Calculated properties

* Cd5Se2Te3 [Imm2], neutral Te-on-Se antisite, 30-atom cell: hybrid DFT (HSE06) computed max. energy gap near E$_{F}$ 1.374 eV, computed gap between the highest occupied and lowest unoccupied levels 1.374 eV; vs observed: undoped CdSe0.4Te0.6 (alloy): band gap = 1.32 eV (minimum of gap versus composition)
* Sc$_{5}$Ir$_{4}$Pd(110) surface [P4/mmm], 6.7 Å thick film: hybrid DFT (HSE06) (remark: doubtful: it includes the strain energy of another functional's geometry) surface energy σ 2.0 J/m2
* Hf$_{2}$TiSiC$_{4}$(11$\bar{2}$0) surface [P3m1], 5.1 Å thick film: r2SCAN+D3(BJ)+SOC EA 2.6 eV
* SrB$_{2}$PtO$_{6}$ [R$\bar{3}$], In-for-B substitution, substituted fraction x = 1/8: DFT (r2SCAN) ΔE$_{sub}$ 4.0 eV
* Pt4ZnIn2Ga [Fmm2]: DFT (r2SCAN) ρ 14.80 g/cm³, average nearest-neighbor distance 2.782 Å, average distance from Zn to its 12 nearest neighbors 2.843 Å, average distance from In to its 12 nearest neighbors 2.835 Å
* PdIn$_{2}$(111) surface [Fm$\bar{3}$m], 7.3 Å thick film: DFT (r2SCAN) surface energy σ 0.8 J/m2
* β-HgS, Pb-for-Hg substitution, 6.25% Pb doping: hybrid DFT (HSE06) computed max. energy gap near E$_{F}$ 0.794 eV, computed gap between the highest occupied and lowest unoccupied levels 0.794 eV; vs observed: HgS (F-43m): optical gap = 0.54 eV (film, absorption edge from transmission and reflection)
* Ag5Al4 [I4/mmm]: DFT (r2SCAN) volume per atom 16 Å³/atom